DFT results

β-GaO(OH) (Pmn2_1) by r2SCAN → lattice thermal conductivity in its best direction at 300 K by the Boltzmann equation in r2SCAN 17.12 W/(m K)
(130) orthorhombic CaNiIn2 surface (Cmcm), no spin by r2SCAN+rVV10 → work function 3.7 eV
monoclinic Sr2Zn(OH)6 (P2_1/c) by r2SCAN+rVV10 → volume 9 Å³/atom
Na3Ba2Cu2 (Cmmm) by phonons alone in r2SCAN, at 300 K → mean free path of electrons at 300 K in r2SCAN, with any correction for spin-orbit coupling 7.7 nm, phonon-limited resistivity at 300 K in r2SCAN, with any correction for spin-orbit coupling 44.21 μΩ cm
cubic MnCu4Sn (F-43m) by PBEsol → largest spin polarisation along any direction of a current that phonons alone scatter 0.00 %, size of the mean spin polarisation of a current that phonons alone scatter 0.00 %, phonon-limited resistivity at 300 K along the best direction 17.94 μΩ cm
monoclinic Ti3ON (C2/m) by r2SCAN → ratio of the second-greatest to the greatest of the three principal plasma energies 0.70, share of sunlight that a flat surface absorbs 40 %, transmittance of daylight through a film 10 nm thick 20 %, plasmonic quality −ε1/ε2 at 633 nm 0.00, reflectance at 633 nm 58 %, contrast of the reflectance between polarisations at 633 nm 6 points
tetragonal CuAl2O4 (I4_1/amd) by r2SCAN+U (remark: without scattering by spins) → lattice thermal conductivity along a at 300 K by the Boltzmann equation in r2SCAN+U 6.19 W/(m K), lattice thermal conductivity along b at 300 K by the Boltzmann equation in r2SCAN+U 6.19 W/(m K), lattice thermal conductivity along c at 300 K by the Boltzmann equation in r2SCAN+U 7.09 W/(m K), lattice thermal conductivity in its best direction at 300 K by the Boltzmann equation in r2SCAN+U 7.09 W/(m K), mean lattice thermal conductivity with one isotope of each element at 300 K by the Boltzmann equation in r2SCAN+U 6.51 W/(m K)
o-Mo9Se11 by r2SCAN, intrinsic part, bands filled at 300 K (remark: without its moments) → spin Hall conductivity in r2SCAN -139 ħ/e S/cm, spin Hall conductivity in r2SCAN with the spin along its own flow 113 ħ/e S/cm
monoclinic Sc3Bi2Te (C2/m) by Meep, on r2SCAN+rVV10 → wire-grid extinction ratio at 193 nm 19.1 dB, wire-grid transmittance at 193 nm 28 %
trigonal CaSiTeO6 (P312) by r2SCAN → bulk modulus 130 GPa
Cu2InAlTeS3 (P1) by r2SCAN → lattice thermal conductivity along a at 300 K by the Boltzmann equation in r2SCAN 5.01 W/(m K), lattice thermal conductivity along b at 300 K by the Boltzmann equation in r2SCAN 5.12 W/(m K), lattice thermal conductivity along c at 300 K by the Boltzmann equation in r2SCAN 4.79 W/(m K), free path beyond which half of the heat is carried at 300 K by the Boltzmann equation in r2SCAN 140.4 nm, mean lattice thermal conductivity with one isotope of each element at 300 K by the Boltzmann equation in r2SCAN 5.07 W/(m K), share of the heat-carrying phonons' scattering that is by four-phonon collisions at 300 K by the Boltzmann equation in r2SCAN 13.5 %
anatase TiO2 (I41/amd) by r2SCAN (remark: without LO-TO splitting) → highest zone-center phonon frequency 631 cm-1; vs lab value: highest zone-centre phonon 639 cm⁻¹ (anatase, powder, Raman)
tetragonal Fe8Co (I4/mmm) by r2SCAN+DMFT at 600 K with a fixed double counting, paramagnetic, with an assumed rate for phonons → resistivity at 600 K by DMFT 65.9 μΩ cm, paramagnet's Seebeck coefficient at 600 K by DMFT -1 μV/K
orthorhombic SnTe (Pnma) by HSE06, on the structure from r2SCAN+rVV10, of the electrons alone, at long wavelengths → birefringence in HSE06 0.667, refractive index in HSE06 4.393; vs lab value: SnTe (rock salt, Fm-3m): refractive index 6.5 (300 K)
(31-2) monoclinic ordered Sr0.2Ca0.8O surface (C2/m) by r2SCAN → ionization energy 4.1 eV
cubic ordered Mg0.75Zn0.25S (P-43m) by r2SCAN → density 2.54 g/cm³, energy above competing phases 32 meV/atom, cohesive energy 3.76 eV/atom
triclinic Ca2PbSi3O9 (P-1) by HSE06 → calculated least direct gap 5.78 eV
tetragonal Li4ThPt2 (P4_2/mnm) by r2SCAN → formation energy -0.6 eV/atom
tetragonal La2Sc2Ga2O (I4/mmm) by r2SCAN → formation energy -1.4 eV/atom
monoclinic La2IrAu (P2_1/m) by r2SCAN, for the best-conducting or the mean polarisation (remark: above a zero of ε1 at 1.49 eV that is too damped to count) → energy of the lowest plasmon for the best-conducting or the mean polarisation 11.56 eV
Y3Ir3Zn (Cmcm) by r2SCAN → density 10.50 g/cm³, energy above competing phases 12 meV/atom, cohesive energy 5.87 eV/atom, states at Fermi level 0.54 per eV per atom
hexagonal Sr7Au3 (P6_3mc) by r2SCAN → volume 39 Å³/atom; vs lab value: volume 38.00 Å³/atom (diffraction)
Bi2Sn2Te5 (P-3m1) by HSE06 → volume 35 Å³/atom
(001) monoclinic Cu2CdGeTeS3 surface (Cm) by r2SCAN (remark: may be polar) → surface energy 0.8 J/m2
(110) B2 FeCo surface (Pm-3m) by r2SCAN → work function 4.9 eV
monoclinic ZrVO4 (P2/c), gap: HSE06, wavelength: 193, thickness: 500 by r2SCAN with independent particles and HSE06's gap → spread of the onset of absorption between polarisations 0.09 eV, absorption coefficient at 193 nm 49.78 per μm, limiting solar efficiency of a film 500 nm thick 3.7 %, electronic permittivity by independent particles 5.11, Abbe number 22.3
hexagonal Cs3Nb2Cl9 (P6_3/mmc) by HSE06 → calculated band gap 1.3 eV
rhombohedral Ba3Te2O9 (R-3c) by DD-r2SCANH with spin-orbit coupling → calculated band gap 5.9 eV
CdSn3Ta2O9 (Cm) by r2SCAN → volume 14 Å³/atom
rhombohedral Ba2Ni2I (R-3m) by r2SCAN (remark: the magnetic order is undecided) → largest atomic moment 0.42 μB, magnetisation 0.04 T, size of the spin polarisation at Fermi level 22 %, lead of parallel spins over the best other order 0.0 meV per magnetic atom
rhombohedral La8PdAu4 (R-3m) by PBEsol → net magnetic moment 0.0 μB/atom
(110) cubic Tl3TaSe4 surface (I-43m) by r2SCAN (remark: may be polar) → surface energy 0.5 J/m2